formula & space group & case & expt. & method & remark & computed band gap [eV] \\
\hline
CrRh$_8$ & - & (100)-oriented slab, ~8 Å slab cut parallel to {110} of the cubic parent structure, with Au occupying the outermost Rh sites & - & DFT (PBEsol) & - & 0.00 \\
rhombohedral ordered InP$_{0.6}$As$_{0.4}$ & R$\bar{3}$m & (11$\bar{2}$0) surface, 3.9 Å thick film & InP0.6As0.4 (alloy, F-43m): band gap = 0.93 eV (film, 4 K, photoluminescence) & hybrid DFT (HSE06) & doubtful & 0.26 \\
orthorhombic NbPt$_2$ & Immm & (100) surface, 7.0 Å thick film & - & DFT (r2SCAN) & - & 0.00 \\
BiAlO3 & Pnma & - & - & hybrid DFT (HSE06) & - & 3.50 \\
orthorhombic Ba$_3$SiI$_2$ & Fddd & (010) surface, 10.4 Å thick film & - & HISS & - & 0.87 \\
monoclinic MgTaVO$_6$ & Cm & - & - & hybrid DFT (HSE06) & - & 3.88 \\
tetragonal SrPdAuSn$_2$ & P4/nmm & - & - & DFT (r2SCAN) & - & 0.00 \\
tetragonal Ti$_4$CSb$_2$ & I4/mmm & (001) surface, 14.0 Å thick film & - & hybrid DFT (HSE06) & - & 0.00 \\
AlB2-type MgB$_2$ & - & (10$\bar{1}$1) surface, 8.5 Å thick film & bulk MgB2 (P6/mmm): band gap = 0 eV (a metal, no gap) & hybrid DFT (HSE06) & - & 0.00 \\
rhombohedral PtBi$_2$Se & R$\bar{3}$m & - & - & r2SCAN+SOC & - & 0.00 \\
tetragonal Ni$_3$GeSe$_4$ & I$\bar{4}$2m & (100) surface, 13.4 Å thick film & - & HISS & - & 0.00 \\
trigonal NiAgBi$_2$ & P$\bar{3}$m1 & (11$\bar{2}$0) surface, 12.9 Å thick film & - & hybrid DFT (HSE06) & - & 0.00 \\
TaCu5 & P4/mmm & - & - & DFT (PBEsol) & - & 0.00 \\
monoclinic PbMnBr$_4$ & P2/m & freestanding sheet, 3L & - & HISS & - & 4.09 \\
tetragonal Li$_2$Cd$_2$Ag & P4/m & - & - & DFT-LDA & - & 0.00 \\
tetragonal FeAu$_4$Zn$_3$ & P4/mmm & - & - & WC & - & 0.00 \\
Co2RhNiAgAl5 & Amm2 & - & - & DFT (PBEsol) & - & 0.00 \\
HfZr2PtAuNiAl3 & Imm2 & - & - & hybrid DFT (HSE06) & - & 0.00 \\
rhombohedral Mg$_2$Zn$_3$S$_2$Te$_3$ & R3m & - & - & DFT (PBEsol) & - & 0.62 \\
cubic VMn$_2$As & Fm$\bar{3}$m & - & - & hybrid DFT (HSE06) & doubtful & 0.36 \\
monoclinic Ta$_3$V$_2$C$_5$ & C2/m & (100) surface, 17.7 Å thick film & - & DFT (r2SCAN) & - & 0.00 \\
orthorhombic Nb$_5$Al & Cmmm & (010) surface, 6.8 Å thick film & - & r2SCAN+SOC & - & 0.00 \\
orthorhombic Ga$_2$AlSb$_3$ & Cmc2$_1$ & - & - & hybrid DFT (HSE06) & - & 0.99 \\
rhombohedral BaMg$_2$Ag$_2$Ga$_2$ & R$\bar{3}$m & - & - & hybrid DFT (HSE06) & - & 0.00 \\
monoclinic Ge$_3$Te$_4$ & C2/m & (010) surface, 9.9 Å thick film & - & hybrid DFT (HSE06) & - & 0.00 \\
tetragonal ThIrSi$_3$ & I4mm & (100) surface, 6.4 Å thick film & bulk ThIrSi3 (tI10, I4mm): band gap = 0 eV (a metal, no gap) & hybrid DFT (HSE06) & - & 0.00 \\
Ca$_2$Au$_6$Sb & - & (10$\bar{1}$0)-oriented slab, roughly 11 angstroms thick, using the ordered phase's crystallographic axes, outermost gold atoms replaced by platinum & - & HSE12s & - & 0.00 \\
Pt4Cu3AgBi8 & P-3m1 & - & - & SOGGA & - & 0.00 \\
hexagonal FePb & P6/mmm & - & - & PBEsol+DMFT & - & 0.00 \\
PdGa$_3$ & - & (100)-oriented slab, film thickness ~8 Å & - & hybrid DFT (HSE06) & - & 0.00 \\
tetragonal TiRh$_2$Al & I4/mmm & - & - & DFT (PBEsol) & - & 0.00 \\
tetragonal Sr$_2$MnReSi$_2$ & P$\bar{4}$m2 & - & - & HISS & - & 0.00 \\